* Heusler Co2MnGe: PBE ΔEf -0.23 eV/atom; vs measured: formation enthalpy = -127 kJ/mol (give or take 0.031, at 298 K, by direct synthesis calorimetry)
* Na2CdGe2Se6 (space group No. 9): revPBE (remark: it relaxed far from the starting structure) ΔEf -0.60 eV/atom
* HoN (space group Fm-3m): PBE ΔEf -1.72 eV/atom; vs measured: formation enthalpy = -356 kJ/mol (rock salt)
* PtHg2 (space group No. 123): AM05 ΔEf -0.11 eV/atom; vs measured: formation enthalpy = -44.4 kJ/mol (quoted)
* cubic caesium silver antimony chloride: r2SCAN+D4 ΔEf -1.56 eV/atom
* B2 HfCo: PET-OMATPES (a learned potential that was trained on r2SCAN), at its own relaxed structure and not DFT's ΔEf -0.43 eV/atom; vs measured: formation enthalpy = -95 kJ/mol, or -0.4923 eV/atom (experimental value quoted from Guo and Kleppa)
* Ir2S3 (space group Pbcn): vdW-DF-cx ΔEf -0.44 eV/atom; vs measured: formation enthalpy = -58.4 kcal/mol (298 K)
* Ti2GaN (space group P63/mmc): HSE06+D3 ΔEf -1.39 eV/atom